Computed values

In experiments on O2Ru (P42/mnm), the formation enthalpy is -72.8 kcal/mol (298 K). According to rSCAN, rutile O2Ru (remark: doubtful: it includes the strain energy of another functional's geometry) has an energy of formation of -1.2 eV per atom.
At the PBE level, Hf3SnO8 (P-4m2) shows a volume of 11 Å³ per atom.
According to PBEsol, As2GaSb (R3m) has an energy of formation of 0.1 eV per atom.
At the PBEsol level, HgPt3 (Pm-3m) (-0.8% biaxial strain in the (111) plane) shows a computed band gap of 0.0 eV.
At the PBEsol level, Au2NiPd3Sn2 (Pmm2) shows a density of 13.09 g/cm³, a mean distance to the nearest neighbour of 2.781 Å, a lattice constant a of 4.554 Å, a lattice constant b of 5.649 Å, a lattice constant c of 4.975 Å and a mean distance from the Ni site to its 12 nearest neighbours of 2.819 Å.
When SiO2 (Cc) is measured, the volume is 14.74 Å³/atom (diffraction). At the MACE-MPA-0 (machine-learned potential) level, SiO2 (Cc) shows a volume of 16 Å³ per atom.
According to SevenNet-l3i5 (machine-learned potential), TaNbO5 (Amm2) has a volume of 14 Å³ per atom.
At the rVV10 level, CoH4LiO4 (P-1) shows a volume of 7 Å³ per atom.
According to SevenNet-0 (machine-learned potential), AsCuTe2 (R-3m) has a lowest optical phonon at the zone centre (negative if imaginary) of -62.64 cm⁻¹.
At the WC level, RuSi2 (Fm-3m) (on the lattice of CoSi2) shows a computed band gap of 0.0 eV.
At the PET-OMat-S (machine-learned potential) level, ordered CdS0.5Se0.5 (P-4m2) (-3% biaxial strain in the (001) plane) shows an energy relative to the unstrained cell of 7.603 meV/atom and a mean in-plane stress, positive in tension of -1.482 GPa.
According to PBE+D3(BJ), O2Se (Pmc2_1) (-1% biaxial strain in the (001) plane) has a computed band gap of 3.6 eV.